{"formula": "trigonal HgAgBrI", "sg": "P3m1", "case": "at p = 6 GPa", "xc": "revTPSS", "computed E_gap [eV]": 0.00}
{"formula": "cubic BaTiO3", "sg": "Pm-3m", "expt.": "band gap 3.41 eV (thermal gap from high-temperature equilibrium conductivity (above 600 C), conductivity minimum vs PO2)", "xc": "GW (G₀W₀@LDA)", "computed E_gap [eV]": 3.13}
{"formula": "wurtzite zinc telluride", "sg": "P6_3mc", "expt.": "ZnTe (P63mc): band gap 2.3 eV (nanostructure, micro-photoluminescence of single nanowires at room temperature)", "xc": "GW (G₀W₀@PBEsol)", "computed E_gap [eV]": 2.26}
{"formula": "PtZrTiS6", "case": "two-dimensional crystal", "xc": "DFT-PBEsol", "computed E_gap [eV]": 0.87}
{"formula": "cubic LiLu4AlSe8", "sg": "F-43m", "xc": "DFT-PBE", "computed E_gap [eV]": 0.66}
{"formula": "rhombohedral ZrSn3S8", "sg": "R-3m", "xc": "DFT (LDA)", "computed E_gap [eV]": 0.45}
{"formula": "MgZnSn2O6", "sg": "R3", "xc": "r²SCAN+rVV10", "computed E_gap [eV]": 2.72}
{"formula": "hexagonal Ca3FeN3", "sg": "P6_3/m", "xc": "SCAN", "computed E_gap [eV]": 0.00}
{"formula": "orthorhombic strontium zirconate (SrZrO3)", "sg": "Cmcm", "xc": "PBE0@PBE", "computed E_gap [eV]": 6.18}
{"formula": "monoclinic InB3O6", "sg": "C2", "case": "constrained to the BiB3O6 lattice", "xc": "DFT-HSE06", "computed E_gap [eV]": 3.51}
{"formula": "hexagonal ordered NiS0.5Se0.5", "sg": "P-6m2", "xc": "r²SCAN+rVV10", "computed E_gap [eV]": 0.00}
{"formula": "orthorhombic KMgHBr2", "sg": "Pmmm", "case": "constrained to the RbMgHBr2 lattice", "xc": "HSE06@PBE", "computed E_gap [eV]": 5.11}
{"formula": "trigonal ZrPCl", "sg": "P3m1", "case": "ε_biax = -2.4% in the (0001) plane", "xc": "DFT-HSE06", "computed E_gap [eV]": 2.28}
{"formula": "orthorhombic Ga2HfZrP4F2", "sg": "Imm2", "case": "at p = 4 GPa", "xc": "PBE0", "computed E_gap [eV]": 1.01}
{"formula": "15R-silicon carbide", "sg": "R3m", "expt.": "band gap 3.0 eV (15R, indirect)", "xc": "DFT-PBE", "computed E_gap [eV]": 1.95}
{"formula": "trigonal ordered Ta0.5Nb0.5N", "sg": "P-3m1", "case": "ε_biax = +2.4% in the (0001) plane, all other strains zero", "xc": "DFT-PBE", "computed E_gap [eV]": 0.00}
{"formula": "orthorhombic HgPbSSe", "sg": "Pmm2", "xc": "DFT-r2SCAN", "computed E_gap [eV]": 0.55}
{"formula": "lacunar spinel Mo4AlS8", "sg": "F-43m", "case": "ε_biax = +0.75% in the (001) plane", "xc": "DFT-PBE", "computed E_gap [eV]": 0.00}
{"formula": "kyanite (Al2SiO5)", "sg": "P-1", "case": "at 4.5 GPa", "expt.": "Al2SiO5 (kyanite, P-1) at ambient pressure: band gap 9.4 eV (300 K, normal-incidence specular reflectance)", "xc": "HSEsol", "computed E_gap [eV]": 7.86}
{"formula": "tetragonal ordered GaAs0.5Sb0.5", "sg": "P-4m2", "expt.": "GaAs0.5Sb0.5 (alloy, F-43m): band gap 0.81 eV", "xc": "SCAN", "computed E_gap [eV]": 0.00}
{"formula": "monoclinic BiSbTe3", "sg": "Cm", "case": "at p = 2 GPa", "xc": "PBE+D3(BJ)", "computed E_gap [eV]": 0.00}
{"formula": "Pb2ZrTiO6", "sg": "Fm-3m", "case": "on the lattice of Ba2ZrTiO6", "xc": "DFT-r2SCAN", "computed E_gap [eV]": 2.77}
{"formula": "orthorhombic SnGeSeTe", "sg": "Pmn2_1", "xc": "rev-vdW-DF2", "computed E_gap [eV]": 0.18}
{"formula": "hexagonal ordered W0.25Mo0.75S2", "sg": "P-6m2", "xc": "PBE0@PBE", "computed E_gap [eV]": 1.92}
{"formula": "AuCu2Sn", "sg": "Pmmn", "case": "+1.12% shear strain between [001] and [010]", "xc": "DFT (LDA)", "computed E_gap [eV]": 0.00}
{"formula": "CrTaSe4", "case": "two-dimensional crystal, +0.8% uniaxial strain along the shortest lattice vector", "xc": "optB88-vdW", "computed E_gap [eV]": 0.00}
{"formula": "monoclinic Sc2InGaN4", "sg": "P2/m", "xc": "DFT-r2SCAN", "computed E_gap [eV]": 2.03}
{"formula": "trigonal Hf2VCN2", "sg": "P3m1", "case": "constrained to the Hf2ZrCN2 lattice", "xc": "DFT-PBEsol", "computed E_gap [eV]": 0.00}
{"formula": "tetragonal Ni6SiS2", "sg": "I4mm", "case": "constrained to the Ni6SiSe2 lattice", "xc": "DFT-PBE", "computed E_gap [eV]": 0.00}
{"formula": "trigonal LiCu2", "sg": "P-3m1", "case": "constrained to the LiAg2 lattice", "xc": "DFT-PBE", "computed E_gap [eV]": 0.00}
{"formula": "ZrSSe", "case": "two-dimensional crystal", "xc": "HSEsol", "computed E_gap [eV]": 1.62}
{"formula": "Sn2Si3", "sg": "Cm", "case": "-1% biaxial strain in the (001) plane", "xc": "DFT-PBEsol", "computed E_gap [eV]": 0.00}